[MEAM (force field)] CSi3 (P-6m2), ε_biax = +2.25% in the (0001) plane: average volume per atom = 15.8 Å^3/atom
[r2SCAN meta-GGA] InAsO4 (Cmmm): average volume per atom = 11.0 Å^3/atom
[DFT (PBEsol)] In2PdLaSi (Imm2): average volume per atom = 21.5 Å^3/atom
[DFT-LDA] AuCu (R-3m): average volume per atom = 14.3 Å^3/atom; vs measured: AuCu (P4/mmm): volume = 14.39 Å³/atom (diffraction)
[SOGGA] B2AsSb (R3m), uniaxial strain ∥ [1-100]: +1.5%: average volume per atom = 15.8 Å^3/atom
[HISS] RhCoLa2Si6 (Amm2): average volume per atom = 17.0 Å^3/atom
[DFT (PBEsol)] CdRb2I3Cl (Immm): average volume per atom = 39.8 Å^3/atom
[GAM] CuCrSe4 (P2/m): average volume per atom = 23.6 Å^3/atom
[r2SCAN meta-GGA] Mn2CaSi2N (I4/mmm) (remark: not the ground state): average volume per atom = 14.8 Å^3/atom
[HSE06 hybrid DFT] Ga2NP (R3m), ε_biax = -1.5% in the (0001) plane: average volume per atom = 15.3 Å^3/atom
[BLYP] Zn2NiRu (P4/mmm): average volume per atom = 13.7 Å^3/atom
[HSE06 hybrid DFT] AuPt3 (I4/mmm): average volume per atom = 15.7 Å^3/atom
[DFT (PBEsol)] Hf4Ru (I4/m): average volume per atom = 19.4 Å^3/atom
[HISS+SOC] PdRhBa2 (R3m): average volume per atom = 38.3 Å^3/atom
[DFT (PBEsol)] PdTiZr (P4/nmm): average volume per atom = 17.5 Å^3/atom
[r2SCAN+SOC] TiMoN (P4/nmm): average volume per atom = 11.8 Å^3/atom
[PET-OMat-S (machine-learned potential)] Ag2MnPbTe4 (I-42m): average volume per atom = 34.0 Å^3/atom
[DFT (PBEsol)] La2NaC3O9F (P-6m2): average volume per atom = 12.0 Å^3/atom
[DFT (PBEsol)] GaCo6Mo (P4/mmm): average volume per atom = 10.9 Å^3/atom
[DFT (PBEsol)] Be2Cd3S4Te (R3m): average volume per atom = 22.0 Å^3/atom
[DFT-LDA] chalcopyrite MgSiAs2 (I-42d), -2% biaxial strain in the (110) plane: average volume per atom = 22.3 Å^3/atom
[optPBE-vdW] boron nitride (Fm-3m): average volume per atom = 5.5 Å^3/atom; vs measured: BN (F-43m): volume = 5.91 Å³/atom (diffraction)
[PET-OMAD-S (machine-learned potential)] In2Al3PAs4 (I-4m2), at 8 GPa: average volume per atom = 22.0 Å^3/atom
[r2SCAN+D3(BJ)] Ti3S2Se4 (P3m1), ε_biax = +0.5% in the (0001) plane: average volume per atom = 21.1 Å^3/atom
[DFT (PBEsol)] CrRb2Br4 (I4/mmm): average volume per atom = 32.4 Å^3/atom
[r2SCAN meta-GGA] MoZrN (P4/nmm): average volume per atom = 13.5 Å^3/atom
[DFT-LDA] Ga5P3As2 (Imm2): average volume per atom = 20.9 Å^3/atom
[DFT (PBEsol)] InAlGa3PAs4 (Cm): average volume per atom = 23.2 Å^3/atom
[r2SCAN+D3(BJ)] C6Br4O6Ru2 (C2/m), 0.5 GPa: average volume per atom = 18.6 Å^3/atom
[rigid-ion Morse (force field)] ZnMg3O4 (C2/m), 6 GPa: average volume per atom = 9.1 Å^3/atom
[r2SCAN meta-GGA] K2Fr2OBrCl (I4mm): average volume per atom = 35.7 Å^3/atom
[PET-OMat-S (machine-learned potential)] La2SrSe3 (P-3m1): average volume per atom = 29.3 Å^3/atom